According to DFT-HSE06, YAlO2S (P4mm, tetragonal) has a lattice constant a of 3.643 Å, a lattice constant c of 5.467 Å, a density of 4.117 g/cm³, a mean distance to the nearest neighbour of 2.047 Å and a mean distance from Al to its 4 nearest neighbours of 1.895 Å.
According to DFT-r2SCAN, TaNb2C2 (R-3m, rhombohedral) has a lattice constant a of 3.151 Å, a lattice constant c of 22.48 Å, a density of 10.07 g/cm³ and a mean distance to the nearest neighbour of 2.194 Å.
According to DFT-r2SCAN, CoIn2 (P4/mmm, tetragonal) has a lattice constant a of 4.454 Å, a lattice constant c of 2.907 Å, a density of 8.309 g/cm³ and a mean distance to the nearest neighbour of 2.659 Å. When CoIn2 (CuMg2 type, Fddd) is measured, the density is 8.68 g/cm³.
At the HSE06+D3 level, PNO2F6 (Cmmm, orthorhombic) shows a lattice constant a of 6.484 Å, a lattice constant c of 5.265 Å, a density of 2.608 g/cm³, a mean distance to the nearest neighbour of 1.464 Å, a shortest distance from P to its first shell of neighbours of 1.602 Å and a longest distance from P to its first shell of neighbours of 1.617 Å.
According to DFT-r2SCAN, NiAs-type NbS (P63/mmc) has a lattice constant a of 3.297 Å, a lattice constant c of 6.632 Å, a density of 6.649 g/cm³ and a mean distance to the nearest neighbour of 2.524 Å. In the lab, it shows a = 3.32, c = 6.46 Å (diffraction).
At the DFT-r2SCAN level, α′-CoFe shows a lattice constant a of 2.840 Å, a density of 8.323 g/cm³ and a mean distance to the nearest neighbour of 2.459 Å. Experiment gives it a = 2.86 Å (wairauite) and a density of 8.2 g/cm³ (wairauite).
According to DFT-r2SCAN, LiBaInSb2 (I-4m2, tetragonal) has a lattice constant a of 4.523 Å, a lattice constant c of 14.82 Å, a density of 5.508 g/cm³ and a mean distance to the nearest neighbour of 3.059 Å.
According to DFT-PBEsol, KCN (Cc, monoclinic) (remark: doubtful) has a lattice constant a of 7.352 Å, a lattice constant b of 4.303 Å and a lattice constant c of 8.967 Å.
At the DFT-r2SCAN level, AlB2PAs2 (Imm2, orthorhombic) (pressurized to 15 GPa) shows a lattice constant a of 3.386 Å, a lattice constant b of 10.21 Å, a lattice constant c of 4.940 Å, a density of 4.461 g/cm³, a mean distance to the nearest neighbour of 2.010 Å and a shortest distance from P to its first shell of neighbours of 1.919 Å.
According to DFT-PBEsol, BaSr2NiO4 (C2/c, monoclinic) has a lattice constant a of 11.48 Å, a lattice constant b of 7.549 Å, a lattice constant c of 6.709 Å, a density of 5.641 g/cm³, a mean distance to the nearest neighbour of 2.195 Å and a β of the conventional cell of 118.2 °.
According to r2SCAN+D3(BJ), YLu2F3Br6 (C2/m, monoclinic) (uniaxial strain ε = -0.5% along [001]) has a lattice constant a of 5.871 Å, a lattice constant b of 12.97 Å, a lattice constant c of 9.056 Å, a density of 4.874 g/cm³, a mean distance to the nearest neighbour of 2.435 Å and a shortest distance from F to its first shell of neighbours of 2.116 Å.
According to DFT-PBEsol, ZrTaV4 (F-43m, cubic) has a lattice constant a of 7.150 Å, a density of 8.649 g/cm³ and a mean distance to the nearest neighbour of 2.673 Å.
At the DFT-r2SCAN level, Mg2Co3Ga (R-3m, rhombohedral) (biaxially strained by +1% in the (0001) plane) shows a lattice constant a of 4.945 Å, a lattice constant c of 12.02 Å, a density of 5.776 g/cm³, a mean distance to the nearest neighbour of 2.596 Å, a shortest distance from Ga to its first shell of neighbours of 2.460 Å and a longest distance from Ga to its first shell of neighbours of 2.460 Å.
According to DFT-r2SCAN, Ag2SiS3 (Cc, monoclinic) (uniaxial strain ε = -2% along [010]) has a lattice constant a of 6.684 Å, a lattice constant b of 12.09 Å, a lattice constant c of 6.486 Å, a density of 4.457 g/cm³, a mean distance to the nearest neighbour of 2.241 Å and a shortest distance from Ag to its first shell of neighbours of 2.501 Å. In experiments on unstrained Ag2SiS3 (monoclinic, P21/c), the density is 4.3988 g/cm³ (calculated from X-ray cell).
At the DFT-HSE06 level, Cs2MgPbCl6 (Fm-3m, cubic) shows a lattice constant a of 10.76 Å, a density of 3.785 g/cm³ and a mean distance to the nearest neighbour of 2.810 Å.
At the DFT-HSE06 level, RbK3Na2As2 (P3m1, trigonal) (uniaxial strain ε = -3% along [11-20]) shows a lattice constant a of 5.359 Å, a lattice constant c of 10.89 Å, a density of 2.493 g/cm³, a mean distance to the nearest neighbour of 3.264 Å, a shortest distance from As to its first shell of neighbours of 3.021 Å and a longest distance from As to its first shell of neighbours of 3.149 Å.
At the DFT-r2SCAN level, Mg2PbS3 (P-3m1) shows a lattice constant a of 3.833 Å, a lattice constant c of 9.669 Å, a density of 4.751 g/cm³ and a mean distance to the nearest neighbour of 2.686 Å.
According to DFT-r2SCAN, In4AlP4As (I-4m2, tetragonal) (pressurized to 1 GPa) has a lattice constant a of 4.121 Å, a lattice constant c of 29.16 Å, a density of 4.594 g/cm³, a mean distance to the nearest neighbour of 2.505 Å and a mean distance from the Al site to its 4 nearest neighbours of 2.405 Å.
According to DFT-r2SCAN, Tl3NbO4 (Imm2) has a lattice constant a of 6.181 Å, a lattice constant b of 8.409 Å, a lattice constant c of 6.591 Å, a density of 7.465 g/cm³ and a mean distance to the nearest neighbour of 2.080 Å.
According to DFT-r2SCAN, Au2Cu2SnSb (I4mm, tetragonal) (biaxially strained by -1% in the (001) plane) has a lattice constant a of 4.168 Å, a lattice constant c of 12.66 Å, a density of 11.49 g/cm³, a mean distance to the nearest neighbour of 2.696 Å, a shortest distance from Sb to its first shell of neighbours of 2.808 Å and a longest distance from Sb to its first shell of neighbours of 2.955 Å.
At the DFT-HSE06 level, CeSnO4 (P4/mmm) (-1.5% biaxial strain in the (001) plane) shows a lattice constant a of 3.648 Å, a lattice constant c of 5.296 Å, a density of 7.605 g/cm³, a mean distance to the nearest neighbour of 2.224 Å, a shortest distance from Ce to its first shell of neighbours of 2.301 Å and a longest distance from Ce to its first shell of neighbours of 2.301 Å.
At the DFT-r2SCAN level, ZrTaSi (P4/nmm, tetragonal) shows a lattice constant a of 3.828 Å, a lattice constant c of 7.436 Å, a density of 9.150 g/cm³, a mean distance to the nearest neighbour of 2.745 Å and a mean distance from Si to its 9 nearest neighbours of 2.770 Å.
According to rVV10, NOF (P212121) has a lattice constant a of 3.854 Å, a lattice constant b of 3.987 Å, a lattice constant c of 10.55 Å, a density of 2.007 g/cm³, a mean distance to the nearest neighbour of 1.357 Å and a shortest distance from F to its first shell of neighbours of 1.847 Å. In experiments on NOF (solid), the density is 1.719 g/cm³.
According to DFT-r2SCAN, wurtzite CdSe (P63mc) (-0.75% uniaxial strain along [11-20]) has a lattice constant a of 4.344 Å, a lattice constant c of 7.090 Å, a density of 5.517 g/cm³, a mean distance to the nearest neighbour of 2.652 Å, a shortest distance from Se to its first shell of neighbours of 2.652 Å and a longest distance from Se to its first shell of neighbours of 2.659 Å. When unstrained CdSe (P63mc) is measured, the density is 5.74 g/cm³ (300 K). When unstrained CdSe (hexagonal, point group 6mm, P63mc) is measured, a = 4.298 Å (single crystal).